crystal, space group, case, method, remark, result, observed
WSTe, R3m, -, r²SCAN+D3(BJ), -, calculated direct band gap 1.669 eV, -
HfSSe, P3m1, -, GW (G0W0 from PBE), -, calculated direct band gap 2.556 eV, -
pyrochlore Mn₂Tl₂O₇, -, -, r²SCAN, -, largest atomic spin magnetic moment 2.970 Bohr magnetons, "ordered moment = 2.5 μB (polycrystal, for Mn, 50 K, neutron powder diffraction)"
Bi₂AlGa, P3m1, -, PBEsol, -, volume per atom 32 Å³/atom, -
GaVS2Se2, Pm, -, PBE+D3(BJ), -, density of states within about 0.2 eV of the Fermi energy 0.476 states/eV per atom; spin polarisation of the electronic states near the Fermi level 17.39 %; largest atomic spin magnetic moment 0.332 Bohr magnetons, -
Ta₃Zr₂HfN₆, Pmm2, (010) plane strained biaxially by -1%, PBEsol, -, density of states within about 0.4 eV of the Fermi energy 0.358 states/eV per atom, -
CuNiRh₂, Cm, uniaxial [100] strain of -0.75%, LDA, -, maximum distance from Cu to its first-shell neighbors 2.633 angstrom; strain averaged over the two transverse directions 0.302 %, -
Zn₃Cs₂N₂S, P6/mmm, -, LDA, -, volume per atom 27 Å³/atom, -
ReMoS₂Te₂, Imm2, (001) plane strained biaxially by +1.5%, PBE, -, volume per atom 23 Å³/atom, -
TiSiC2, R3m, +1.6% uniaxial strain along [0001], r²SCAN+D3(BJ)-ATM, -, calculated direct band gap 1.599 eV, -
α-bismuth ferrite, -, -, PBEsol, not the ground state; doubtful, volume per atom 12 Å³/atom, "volume = 12.47 Å³/atom (295 K, diffraction)"
AlAgK₂Cl₆, Fm3̄m, (001) plane strained biaxially by +0.8%, HSE06, -, calculated direct band gap 3.635 eV, -